{"compound": "gray antimony (Sb)", "method": "PET-MAD-S 1.6 (machine-learned potential)", "K_0 [GPa]": 34, "experiment": "bulk modulus 38.3 GPa (measurement temperature between 1 and 300 K)"}
{"compound": "intermetallic YPtAl", "space_group": "P-62m", "method": "PET-OMat-S (machine-learned potential)", "K_0 [GPa]": 106}
{"compound": "intermetallic RuBi2", "space_group": "Pnnm", "system": "in the RuSb2 lattice", "method": "PBEsol", "K_0 [GPa]": 181}
{"compound": "VWTaC3", "space_group": "P3m1", "method": "PET-OMAD-S (machine-learned potential)", "K_0 [GPa]": 317}
{"compound": "L12 Ni3Pt", "method": "EAM (force field)", "K_0 [GPa]": 211}
{"compound": "NbCrCN", "space_group": "P3m1", "method": "PBE", "K_0 [GPa]": 316}
{"compound": "MgCO3 (magnesium carbonate)", "space_group": "R-3c", "system": "in the MgSiO3 lattice", "method": "PBEsol", "K_0 [GPa]": 162, "experiment": "unstrained MgCO3 (R-3c): bulk modulus 114.7 GPa (Brillouin scattering)"}
{"compound": "sodium tantalum niobium nitride (Na2TaNbN4)", "space_group": "C2/m", "method": "PET-OMat-S (machine-learned potential)", "K_0 [GPa]": 129}
{"compound": "RbI", "space_group": "P63/mmc", "system": "at 1 GPa, started as P63/mmc", "method": "MACE-MPA-0+D3(BJ) (machine-learned potential)", "K_0 [GPa]": 15, "experiment": "RbI (rocksalt, Fm-3m) at ambient pressure: bulk modulus 10.6 GPa (293 K)"}
{"compound": "TiGeSi4N8", "space_group": "I-4", "method": "GFN1-xTB (tight binding)", "K_0 [GPa]": 182}
{"compound": "half-Heusler LuNiBi", "method": "PBEsol", "K_0 [GPa]": 96}
{"compound": "rocksalt hafnium(IV) carbide", "method": "MACE-MPA-0 (machine-learned potential)", "K_0 [GPa]": 288, "experiment": "bulk modulus 241 GPa (298 K)"}
{"compound": "portlandite CaH2O2", "method": "r2SCAN+rVV10", "K_0 [GPa]": 45, "experiment": "bulk modulus 33 GPa"}
{"compound": "GaAs (gallium monoarsenide)", "space_group": "P63/mmc", "method": "PET-OMAD-S (machine-learned potential)", "K_0 [GPa]": 76, "experiment": "GaAs (F-43m): bulk modulus 74.8 GPa"}
{"compound": "Ga8P7Sb", "space_group": "Cm", "method": "PET-OMat-S (machine-learned potential)", "K_0 [GPa]": 69}
{"compound": "Au3Ag3In2", "space_group": "Pmm2", "method": "PET-MAD-S 1.6 (machine-learned potential)", "K_0 [GPa]": 79}
{"compound": "Al3As2Sb", "space_group": "I-4m2", "method": "LDA", "K_0 [GPa]": 67}
{"compound": "cadmium zinc selenide (CdZnSe2)", "space_group": "R3m", "method": "r2SCAN+D3(BJ)-ATM", "K_0 [GPa]": 59}
{"compound": "intermetallic Ni2Pd", "space_group": "P-3m1", "method": "SevenNet-l3i5 (machine-learned potential)", "K_0 [GPa]": 174}
{"compound": "PdCo2Si6", "space_group": "P-3m1", "method": "SevenNet-0 (machine-learned potential)", "K_0 [GPa]": 160}
{"compound": "lead calcium oxide (PbCaO2)", "space_group": "P-6m2", "method": "PBEsol", "K_0 [GPa]": 102}
{"compound": "CaMg2N2", "space_group": "P-3m1", "method": "PBEsol", "K_0 [GPa]": 108}
{"compound": "L12 Fe3Pd", "space_group": "Pm-3m", "method": "MACE-MPA-0 (machine-learned potential)", "K_0 [GPa]": 139}
{"compound": "PbZrO3 (lead(II) zirconate)", "space_group": "Pm-3m", "system": "at p = 5 GPa", "method": "revTPSS", "K_0 [GPa]": 188, "experiment": "PbZrO3 (orthorhombic perovskite, Pbam) at ambient pressure: bulk modulus 154 GPa"}